BaSi [Cmcm]
functional: PBEsol
volume: 30.0 Å³/atom
experiment: volume 30.97 Å³/atom (diffraction)

LuCuS2 [P3m1]
functional: LAK
volume: 20.2 Å³/atom
experiment: LuCuS2 (Pnma): volume 20.06 Å³/atom (diffraction)

zinc-blende ZnSe [F-43m]
functional: MS2
volume: 22.6 Å³/atom
experiment: volume 22.55 Å³/atom (diffraction)

antifluorite Rb2Se [Fm-3m], -1.2% biaxial strain in the (001) plane
functional: PBEsol
volume: 41.2 Å³/atom
experiment: unstrained Rb2Se (Fm-3m): volume 42.97 Å³/atom (diffraction)